DFT results

Compound  Space group  Case  measured  Functional  Result
GaBP2  P-4m2  at 8 GPa  -  evGW0@r²SCAN  calculated lowest direct bandgap 1.505 eV
AgBr2Cs  P4/nmm, #129  -  -  hybrid DFT (HSE06)  calculated lowest direct bandgap 3.558 eV
NaGaIn2Br6  R-3  -  -  hybrid DFT (HSE06)  calculated lowest direct bandgap 2.767 eV; m_h* (harmonic average over directions) 2.184 m0
Rb4SSe  P4/mmm  -  -  hybrid DFT (HSE06)  calculated lowest direct bandgap 2.788 eV
La4Se3S3  Pmc21  -  -  hybrid DFT (HSE06)  calculated lowest direct bandgap 1.535 eV
ordered Sc0.25Ga0.25Al0.5N  P2/m, #10  -  -  hybrid DFT (HSE06)  calculated lowest direct bandgap 3.111 eV
F6Tl2Zr  P-3m1, #164  ε_biax = +3% in the (0001) plane, all other strains zero  -  hybrid DFT (HSE06)  calculated lowest direct bandgap 6.349 eV
N (elemental nitrogen)  P63/mmc, #194  under 0.5 GPa  N2 (Pa-3): optical gap = 8.5 eV (film, 6 K, VUV absorption)  rVV10  calculated lowest direct bandgap 6.455 eV
Al2Mg2S2Se3  P-3m1, #164  -  -  rVV10  calculated lowest direct bandgap 1.128 eV
HIOSr  P63mc, #186  -  -  DFT (r2SCAN)  calculated lowest direct bandgap 4.145 eV
Br4Cs2InK  P2/m, #10  -  -  HISS  calculated lowest direct bandgap 4.197 eV
Al2PSb  P-4m2  +1% biaxial strain in the (110) plane  -  optPBE-vdW  calculated lowest direct bandgap 0.669 eV
Cd3HgSeTe3  R3m  -  -  hybrid DFT (HSE06)  calculated lowest direct bandgap 0.848 eV
4H-zinc monosulfide  P63mc, #186  uniaxial [0001] strain of +1.6%, laterally clamped  unstrained ZnS (4H, P63mc): band gap = 3.85 eV  HSE12  calculated lowest direct bandgap 3.695 eV
BrCl2K  R-3m, #166  -  -  hybrid DFT (HSE06)  calculated lowest direct bandgap 4.006 eV
I6PbTlY  P312, #149  -  -  PBE0  calculated lowest direct bandgap 4.631 eV
AtBiS  P21/m, #11  -  -  HSE03  calculated lowest direct bandgap 2.121 eV
HgP2  P63/mmc, #194  -  -  HSE06+D3(BJ)  calculated lowest direct bandgap 0.211 eV; polycrystalline shear modulus in the Voigt-Reuss-Hill approximation 23.73 GPa; E_Hill 58.60 GPa; elastic tensor component C11 126.7 GPa; elastic tensor component C12 21.03 GPa; elastic tensor component C13 10.50 GPa
BiLaSSr  R3m, #160  -  -  hybrid DFT (HSE06)  calculated lowest direct bandgap 1.002 eV
Ag2Cs3I  P4/mmm, #123  -  -  hybrid DFT (HSE06)  calculated lowest direct bandgap 1.301 eV
ordered Hg0.5Zn0.5S0.5Se0.5  Pmm2, #25  -  -  GW (G₀W₀@HSE06)  calculated lowest direct bandgap 1.298 eV
ZnHfN2  R-3m  -  -  hybrid DFT (HSE06)  calculated lowest direct bandgap 3.844 eV; m_h* (harmonic average over directions) 0.562 m0
BeCd2O3  Imm2  on the lattice of BeMg2O3  -  hybrid DFT (HSE06)  calculated lowest direct bandgap 2.251 eV
LuScB2O6  R-3  +1% uniaxial strain along [0001]  -  mBJ  calculated lowest direct bandgap 5.730 eV